DFT results

rubidium orthovanadate (#215); r²SCAN; mean atomic volume 23 Å^3/atom
AuPt₃ (#47); GGA-PBEsol; electronic DOS in a window of about ±0.2 eV centered on the Fermi energy 1.383 states/eV per atom; avg. Fermi velocity v_F 3.233 10⁵ m/s; direction-averaged Drude plasma frequency 6.276 eV; ρ × λ (directional average) 5.959 10⁻¹⁶ Ω m²
V₂CuC (#166), on the lattice of V2RhC; r²SCAN; bulk resistivity at room temperature 37 μΩ-cm
GaSb3STe5 (R3m), at 2 GPa; HSE; computed bandgap 0.0 eV
CdZnSe₂ (#186); r²SCAN; computed bandgap 1.2 eV; vs observed: CdZnSe2 (alloy, F-43m): band gap = 2.1 eV (experimental value quoted from Adachi's 2009 compilation)
KMgBN₂ (#119); PET-OMAD-S (machine-learned potential); lowest zone-center optical phonon frequency (negative if imaginary) -186.3 cm⁻¹
Ag₂AuTlTiO₄ (#111); HSE12; computed lowest direct band-gap energy E_dir 2.567 eV; direction-averaged hole mass m_h (harmonic mean) 1.251 m0
La6Zn4AlSi (I4/mmm); r2SCAN+SOC; mean atomic volume 26 Å^3/atom